[DFT-PBE] W₃TaSi₈ (space group Fmmm), point defect Al_Si (next to 5 Si and 5 W), substitution level 1/16: lattice constant a = 6.483 Å, lattice constant b = 6.497 Å, lattice constant c = 15.98 Å, mean distance from the doped site to its 10 nearest neighbours = 2.665 Å, change in volume per atom = 0.715 %
[DFT-PBEsol] SnInAg₆ (space group P4/mmm), point defect Pb_In, substitution level 1/4: lattice constant a = 4.184 Å, lattice constant c = 8.281 Å, mean distance from the doped site to its 12 nearest neighbours = 2.990 Å, change in volume per atom = 1.088 %
[DFT-PBE] NbC (space group F-43m): lattice constant a = 4.836 Å, density = 6.161 g/cm³, mean distance to the nearest neighbour = 2.094 Å, shortest distance between two atoms = 2.094 Å; vs lab value: NbC (face-centred cubic, Fm-3m): density = 7.85 g/cm³ (theoretical density)
[DFT-PBEsol] Co₆MoTa (space group P4/mmm), point defect Ti_Ta, substitution level 1/4: lattice constant a = 5.029 Å, lattice constant c = 3.552 Å, mean distance from the doped site to its 12 nearest neighbours = 2.514 Å, change in volume per atom = -0.688 %
[DFT-PBEsol] ordered Ge₀.₁Si₀.₉ (space group R3m), point defect Mg_Si (site 5 of 9), substitution level 1/36: lattice constant a = 3.856 Å, lattice constant c = 47.79 Å, mean distance from the doped site to its 4 nearest neighbours = 2.570 Å, change in volume per atom = 1.020 %
[DFT-PBE] Sn4Bi2Se7 (space group C2/m), Sb substituting for Sn (site 2 of 2), 25% Sb: lattice constant a = 13.57 Å, lattice constant b = 6.086 Å, lattice constant c = 9.501 Å, mean distance from the doped site to its 6 nearest neighbours = 2.995 Å, change in volume per atom = 0.614 %
[DFT-PBEsol] BaLaAl2Si2 (space group P6/mmm): lattice constant a = 4.349 Å, lattice constant c = 18.41 Å
[DFT-PBE] ordered SrHf₀.₅Zr₀.₅O₃ (space group P4/mmm): lattice constant a = 5.879 Å, lattice constant c = 4.156 Å, density = 6.253 g/cm³, mean distance to the nearest neighbour = 2.246 Å, mean distance from Zr to its 6 nearest neighbours = 2.085 Å
[DFT-PBEsol] FeNi, (001) slab, thickness ≈ 9 Å, indexed as {10-10} in the underlying hexagonal cell: lattice constant a = 2.468 Å, lattice constant b = 4.054 Å, mean distance to the nearest neighbour = 2.424 Å, height between the outermost atoms = 6.917 Å
[DFT-PBE] Zn4SO3 (space group P-43m): lattice constant a = 4.818 Å
[DFT-PBE] rock-salt CdO: lattice constant a = 4.779 Å, density = 7.813 g/cm³, mean distance to the nearest neighbour = 2.390 Å, shortest distance between two atoms = 2.390 Å; vs lab value: a = 4.695 Å (rock salt, X-ray diffraction), density = 8.21 g/cm³ (halite type)
[r²SCAN+D3(BJ)] ZrCl₃ (space group P6₃/mcm): lattice constant a = 6.341 Å, lattice constant c = 6.015 Å; vs lab value: a = 6.36 Å (β-TiCl3 type, X-ray diffraction)
[DFT-PBE] ordered YCI₀.₅Br₀.₅, point defect P_Br in a sheet, substitution level 1/4: lattice constant a = 3.892 Å, lattice constant b = 7.227 Å, height between the outermost atoms = 6.791 Å, mean distance from the doped site to its 3 nearest neighbours = 2.657 Å, change in area per atom = 1.743 %
[DFT-PBEsol] FePS₃, two-dimensional (2D) nanosheet: lattice constant a = 5.696 Å, height between the outermost atoms = 2.739 Å
[DFT-PBEsol] Fe2CoNi2 (space group I4/mmm): lattice constant a = 2.465 Å, lattice constant c = 17.54 Å
[DFT-PBEsol] Al7P2As2Sb3 (space group R3m): lattice constant a = 4.118 Å, lattice constant c = 70.88 Å
[DFT-r2SCAN] Mo₃Nb₃C₅N (space group P31m): lattice constant a = 5.208 Å, lattice constant c = 5.686 Å
[DFT-PBEsol] Al₄PtCo₂Ru (space group Cmmm), biaxial ε_∥ = -1.5% on (001) ≡ {100}_tet: lattice constant a = 5.695 Å, lattice constant b = 11.34 Å, lattice constant c = 3.046 Å
[DFT-PBE] CdBeSeTe (space group P3m1), I substituting for Se, 1 in 9: lattice constant a = 4.176 Å, lattice constant c = 7.043 Å, mean distance from the doped site to its nearest neighbour = 2.484 Å, change in volume per atom = 2.119 %
[DFT-PBEsol] Ti₂LaKO₆ (space group Pmm2): lattice constant a = 3.884 Å, lattice constant b = 7.802 Å, lattice constant c = 3.888 Å
[DFT-r2SCAN] cubic ReO₃ (space group Pm3̄m), point defect Nb_Re, substitution level 1/8: lattice constant a = 3.781 Å, mean distance from the doped site to its 6 nearest neighbours = 1.941 Å, change in volume per atom = 1.227 %
[DFT-PBEsol] ordered In₀.₅Al₀.₅N (space group Cm), point defect O_N (site 1 of 4), doped with 12.5% oxygen: lattice constant a = 12.16 Å, lattice constant b = 3.295 Å, lattice constant c = 5.825 Å, mean distance from the doped site to its 4 nearest neighbours = 2.088 Å, change in volume per atom = 1.034 %
[r²SCAN+rVV10] Bi₄Sb₂Te₉ (space group P1̄), point defect Ge_Sb, substitution level 1/4: lattice constant a = 4.308 Å, lattice constant b = 10.72 Å, lattice constant c = 11.49 Å, mean distance from the doped site to its 6 nearest neighbours = 3.040 Å, change in volume per atom = -1.710 %
[DFT-PBEsol] ordered AlTe₀.₅Se₀.₅, point defect Bi_Se in a sheet, substitution level 1/9: lattice constant a = 3.938 Å, height between the outermost atoms = 5.107 Å, mean distance from the doped site to its 3 nearest neighbours = 2.702 Å, change in area per atom = 2.128 %